Simulation summary

| compound | symmetry | case | method | remark | result | experiment |
|---|---|---|---|---|---|---|
| hexagonal strontium gallium phosphide (SrGa₂P₂) | P6₃/mmc | - | TM | - | median photon energy of the optical transitions 3.683 eV | - |
| tetragonal samarium nickel silicide (SmNiSi) | I4₁md | - | r2SCAN | - | volume 19.3 Å3/atom | - |
| monoclinic Li₅SbO₅ | C2/m | - | HSE06 | - | me* 0.53 m₀ | - |
| rhombohedral CuB₂SiO₆ | R-3 | - | GAM | - | electronic density of states near the Fermi level (within about 0.2 eV) 0.476 states/eV per atom; degree of spin polarisation around EF -99.93 %; maximum local spin moment 0.580 μB | - |
| triclinic ordered Ir₂Te₁.₂₅S₁.₇₅ | P1 | +2.4% biaxial strain in the (001) plane, other dimensions held | HSE06 | doubtful | computed bandgap energy 0.48 eV | - |
| SnCdTeSe | P4/mmm | at 3 GPa | OFR2 | - | volume 25.5 Å3/atom | - |
| TlMgSbBr6 | P-31m | - | HSE06 | - | E_f -1.06 eV/atom | - |
| Ti2Nb2C3 | R-3m | - | PBEsol | - | E_f -0.71 eV/atom | - |
| tetragonal ordered Hf₀.₅Zr₀.₅B | P4/mmm | on the lattice of HfZrC2 | PBEsol | - | frequency of the lowest Γ-point optical mode (negative values denote imaginary frequencies) 142.2 1/cm | - |
| TiNb2WSe8 | Pmm2 | - | LDA | - | computed bandgap energy 0.00 eV | - |
| orthorhombic aluminum indium arsenide (Al₂InAs₃) | Cmc2₁ | -0.75% uniaxial strain along [001] | sX-LDA | - | computed bandgap energy 1.69 eV | - |
| cubic SbRuO₃ | Pm-3m | - | PBEsol | doubtful | net magnetization 0.18 μ_B/atom | - |
| Nb4Ga3 | P6/mmm | -0.5% uniaxial strain along [1-100] | PBEsol | - | volume 16.0 Å3/atom | - |
| Zr2Mo2CN3 | Imm2 | - | r2SCAN | - | maximum distance from C to its first-shell neighbors 2.345 angstrom | - |
| tetragonal Sn₂GePb | I-42d | - | SevenNet-0 (machine-learned potential) | - | E_f 0.12 eV/atom | - |
| monoclinic ordered Hf₀.₇₅Ti₀.₂₅RhSi | Pm | - | r2SCAN | - | E_f -1.09 eV/atom | - |
| C14H16Cl2N2O6 | P-1 | - | HSE06+D3(BJ) | - | computed bandgap energy 2.47 eV | - |
| VFeGa | I4mm | - | HSE06 | - | Debye temperature from elastic constants 441.3 K | - |
| cubic CO₂ | Fm-3m | - | r²SCAN+rVV10 | - | volume 7.3 Å3/atom | CO2 (Pa-3): volume 14.82 Å³/atom (150 K, diffraction) |
| cubic bismuth fluoride (BiF₃) | Fm-3m | - | r2SCAN | - | volume 11.6 Å3/atom | volume 12.10 Å³/atom (295 K, diffraction) |
| tetragonal lithium strontium gold oxide (LiSr₂AuO₄) | P4/mmm | - | PBEsol | - | computed Eg (direct) 1.333 eV | - |
| trigonal ZrSn₃S₇Te | P3m1 | -1.6% uniaxial strain along [1-100] | vdW-DF2 | - | electronic density of states near the Fermi level (within about 0.4 eV) 0.193 states/eV per atom | - |
| hexagonal intermetallic Ni₇AuIn₄ | P-6m2 | - | MACE-MPA-0 (machine-learned potential) | - | E_f 0.02 eV/atom | - |
| C22H32Se4 | P-1 | - | SCAN+rVV10 | - | reciprocal of the direction-averaged inverse hole effective mass 1.571 m₀ | - |